Q: What does TM give for GaAl4P5 (space group I-4) (+1% biaxial strain in the (110) plane, other dimensions held) (remark: doubtful: the cell isn't fully relaxed)?
A: The computed Eg (direct) is 1.987 eV.

Q: What does hybrid DFT (HSE06) give for Mg₂C₃ (magnesium sesquicarbide) (space group C2/m, No. 12) (biaxial ε∥ = -1.5%, (100) plane)?
A: The lowest optical-branch frequency at the BZ center (negative for an imaginary mode) is 246.7 cm-1.

Q: What does DFT (r2SCAN) give for Cu2CdSnSe2Te2 (space group Fmm2)?
A: The theoretical density is 5.856 g/cc, the average nearest-neighbour interatomic distance is 2.530 Å, the cell parameter a is 8.555 Å, the b-axis length is 8.589 Å, the c lattice constant is 11.91 Å and the average of the 4 shortest interatomic distances from the Cd site is 2.754 Å.

Task: estimate the vdW-DF-C09 result for SrPbCl₂I₂ (space group P-1, No. 2).
Answer: V/N 33.8 Å3/atom

Task: estimate the LAK result for Al₃NAs₂ (space group I-4m2, No. 119) (P = 16 GPa).
Answer: computed Eg (direct) 1.132 eV

Q: What does r2SCAN+D3(BJ)-ATM give for K2GaCl5 (space group I4mm)?
A: The highest Gamma-point phonon wavenumber of the calculated cell is 375.1 cm-1.

Q: What does SCAN give for MnFeNiGa (space group F-43m, No. 216) (P = 2.5 GPa)?
A: The D(E) averaged from about 0.2 eV below to about 0.2 eV above EF is 0.527 states/eV per atom, the mean magnitude of the group velocity on the Fermi surface is 2.263 10⁵ m/s, the spin polarization around the Fermi energy is 71.21 % and the maximum local spin moment is 3.127 Bohr magnetons.

Q: What does DFT (r2SCAN) give for Ta₄Rh₄Ga₂BiSb (space group I-4, No. 82)?
A: The formation energy from the elements is -0.46 eV per atom.

Task: estimate the PET-MAD-S 1.6 (machine-learned potential) result for W₂TiSiC₄ (space group P3m1, No. 156).
Answer: lowest optical-branch frequency at the BZ center (negative for an imaginary mode) 67.32 cm-1

Q: What does GW (G0W0@r2SCAN) give for CdTe (cadmium telluride) (space group R3m, No. 160)?
A: The computed bandgap energy is 1.66 eV.
When CdTe (cubic, F-43m) is measured, the band gap is 1.45 eV.

Task: estimate the PET-OMat-S (machine-learned potential) result for BaLaNi₂As₂ (space group P-3m1, No. 164).
Answer: lowest optical-branch frequency at the BZ center (negative for an imaginary mode) 67.82 cm-1

Task: estimate the DFT (r2SCAN) result for Na2Li2CaP2 (space group R-3m) (-0.8% uniaxial strain along [1-100]).
Answer: V/N 19.4 Å3/atom

Task: estimate the DFT (r2SCAN) result for Cd4PbS5 (space group R3m).
Answer: formation energy from the elements -0.74 eV per atom

Task: estimate the DFT-PBEsol result for TiVCu2Ge4 (space group P4mm).
Answer: C33 213.0 GPa, C44 97.09 GPa, νH 0.246, longitudinal sound velocity vl (polycrystalline) 5.769 km/s, isotropic aggregate VS 3.350 km/s and θD^el 457.9 K

Q: What does DFT (LDA) give for Ge3Te4 (space group R-3m) (remark: doubtful)?
A: The D(E) averaged from about 0.2 eV below to about 0.2 eV above EF is 0.541 states/eV per atom.

Task: estimate the DFT (r2SCAN) result for LiCd₂GaTe₄ (space group I-42m, No. 121).
Answer: V/N 32.7 Å3/atom

Task: estimate the hybrid DFT (HSE06) result for NaGaS₂ (space group P-3m1, No. 164) (lattice fixed to that of NaAlS₂).
Answer: computed bandgap energy 2.54 eV

Task: estimate the vdW-DF2 result for CdZn₃Se₃Te (space group R3m, No. 160).
Answer: lowest optical-branch frequency at the BZ center (negative for an imaginary mode) 45.07 cm-1

Task: estimate the DFT (r2SCAN) result for ZnO₂ (zinc peroxide) (space group Pa-3, No. 205).
Answer: computed Eg (direct) 3.023 eV

Q: What does BEEF-vdW give for KH2I (space group Pmmn) (remark: doubtful: it relaxed to a cell whose proportions differ from the given one's by over 8%)?
A: The conduction-band effective mass is 0.48 m_0.

Q: What does RPA@r2SCAN give for TiGe₃C₄ (space group P3m1, No. 156)?
A: The formation energy from the elements is 0.22 eV per atom.

Task: estimate the DFT-PBEsol result for LiZn2GaO4 (space group I-42m).
Answer: conduction-band effective mass 0.27 m_0

Q: What does HISS give for TaTiSi (space group I4/mmm, No. 139)?
A: The lowest optical-branch frequency at the BZ center (negative for an imaginary mode) is 101.1 cm-1.

Q: What does DFT (r2SCAN) give for Y₂Ni₃P₄ (space group P-4m2, No. 115)?
A: The bulk resistivity at room temperature is 32.0 μΩ cm.

Q: What does DFT (r2SCAN) give for V₃Ir (space group Fm-3m, No. 225)?
A: The V/N is 13.3 Å3/atom.
As measured, V3Ir (Pm-3n) has a volume of 13.70 Å³/atom (diffraction).

Task: estimate the r2SCAN+D3(BJ) result for ordered WS₁.₂₅Se₀.₇₅ (space group P3m1, No. 156).
Answer: lowest optical-branch frequency at the BZ center (negative for an imaginary mode) 16.79 cm-1

Q: What does DFT-PBEsol give for CuAu-ordered GaAlN2 (space group P-4m2) (at 3 GPa)?
A: The computed Eg (direct) is 2.908 eV.

Q: What does RPA@r2SCAN give for BaCu2 (space group P6/mmm)?
A: The formation energy from the elements is -0.05 eV per atom.

Task: estimate the DFT (r2SCAN) result for TiMo₄ (space group R-3m, No. 166).
Answer: cell parameter a 4.444 Å, c lattice constant 13.69 Å, theoretical density 9.182 g/cc and average nearest-neighbour interatomic distance 2.699 Å

Q: What does PET-OMat-S (machine-learned potential) give for Be₂Ge₂P₃Sb (space group C2, No. 5) (remark: without LO-TO splitting)?
A: The highest Γ-point phonon frequency is 572 cm-1.

Q: What does hybrid DFT (HSE06) give for Ta2O5 (space group Cmmm) (remark: without LO-TO splitting)?
A: The highest Γ-point phonon frequency is 864 cm-1.

Task: estimate the MS-PBEl result for Ba₄PTe₂I (space group I4/mmm, No. 139).
Answer: computed Eg (direct) 1.292 eV